First-principles data

When the NaHFCl (11-20) surface [R3m, no. 160] (8.1 Å thick film) is calculated with PBE, the ionization energy is 7.23 eV. When beta-Ga2O3 [C2/m, no. 12] is calculated with LDA, the energy of formation is -2.14 eV/atom. Experiment gives Ga2O3 (C2/m) a formation enthalpy of -1083.3 kJ/mol, or -2.2455 eV/atom (298 K). When Zn2MgS3 [Cc, no. 9] is calculated with HSE06@PBE, the theoretical smallest direct gap is 3.875 eV. When ordered Cd2P3I0.5Cl0.5 [C2, no. 5] is calculated with PBEsol, the volume is 22.7 Å³/atom. We ran PBE on ordered Ga0.25Al0.75As [P-3m1, no. 164] and found that its density of states within about 0.2 eV of the Fermi level is 0.284 states/eV per atom. We ran MS2 on a neutral vacancy on the Sn sublattice in SnSi5 [I-4m2, no. 119] (supercell size: 30 atoms, chemical potential limit: Si-rich) (remark: doubtful: it includes the strain energy of another functional's geometry) and found that its defect formation energy is 2.70 eV. When a two-dimensional crystal of ordered GeS0.5Se0.5 [Pmc21, no. 26] (3-layer) is calculated with rVV10 (remark: doubtful), the ionization energy is 4.69 eV. Experiment gives GeS0.5Se0.5 (alloy, Pnma) an ionisation energy of 5.6 eV (XPS). We ran PBE+D3(BJ) on a neutral vacancy on the O sublattice (next to 1 Ge and 2 Sn) in ordered Sn0.5Ge0.5O2 [I41md, no. 109] (36-atom cell, μi = μi(pure element)) (remark: doubtful: it includes the strain energy of another functional's geometry) and found that its defect formation energy is 3.56 eV. When the ScInO3 (100) surface [C2/m, no. 12] (23.0 Å thick film) is calculated with LDA, the theoretical band gap is 2.02 eV. When a (001)-oriented film of Pb (t ≈ 7 Å, outermost Pb atoms replaced with Bi) is calculated with revPBE, the density of states within about 0.2 eV of the Fermi level is 0.638 states/eV per atom. We ran HSE06@PBE on the SnS2 (001) surface [Fd-3m, no. 227] (5.2 Å thick film) and found that its electron affinity is 4.30 eV. When SnS2 (2H polytype, hexagonal layered, P-3m1) is measured, the electron affinity is 4.16 eV (single crystal, (001) face, 300 K, IPES and XPS secondary electron cut-off). We ran r²SCAN on the NbYO4 (001) surface [P2/c, no. 13] (10.5 Å thick film) and found that its surface energy is 1.07 J/m2. We ran PBEsol on LiNbO3-type TaLiO3 and found that its volume is 10.5 Å³/atom. Experiment gives TaLiO3 (R3c) a volume of 10.56 Å³/atom (diffraction). We ran SevenNet-0+D3(BJ) (machine-learned potential) on AuRbI3 [C2/m, no. 12] and found that its volume is 39.5 Å³/atom. As measured, it has a volume of 40.85 Å³/atom (295 K, diffraction). When a two-dimensional crystal of Hf2CuLiSe5 [Cmcm, no. 63] (1-layer-thick film) is calculated with HSE06, the theoretical band gap is 1.16 eV. We ran r²SCAN on cubic BiLi3 and found that its lattice constant a is 6.701 Å. Measurements on it find a = 6.722 Å (Fe3Si type). When neutral interstitial N in Al4N3P [Amm2, no. 38] (supercell size: 32 atoms) is calculated with r²SCAN, the density of states within about 0.4 eV of the Fermi level is 0.064 states/eV per atom. When a (111)-oriented film of Na2S (t ≈ 11 Å, outermost Na atoms replaced with Ag) is calculated with PBEsol, the theoretical smallest direct gap is 0.698 eV. We ran PBEsol on V2CO [R-3m] and found that its theoretical band gap is 0.00 eV. When a neutral S vacancy (next to 3 Mo) in NbMoS4 [P-6m2] (24-atom cell, from the pure elements) is calculated with r²SCAN+rVV10, the defect formation energy is 3.59 eV. We ran LDA on marcasite-type OsP2 (remark: doubtful: it includes the strain energy of another functional's geometry) and found that its energy of formation is -0.61 eV/atom. In the lab, OsP2 (Pnnm) shows a formation enthalpy of -31.5 kcal/mol (298 K). When W2Ta2CN3 [Fmm2, no. 42] is calculated with PBE, the density of states within about 0.4 eV of the Fermi level is 0.240 states/eV per atom and the energy of mixing from TaWN2 and TaWC2 in the Pmm2 structure is -145.9 meV/atom. We ran PBEsol on the ordered NiSb0.5As0.5 (11-20) surface [P-6m2, no. 187] (7.5 Å thick film) and found that its mean distance to the nearest neighbour is 2.388 Å, its distance between the film's outermost nuclei is 5.994 Å and its shortest distance between two atoms is 2.315 Å. We ran r²SCAN on Ge5Si2C5 [Pm, no. 6] and found that its density of states within about 0.4 eV of the Fermi level is 0.050 states/eV per atom.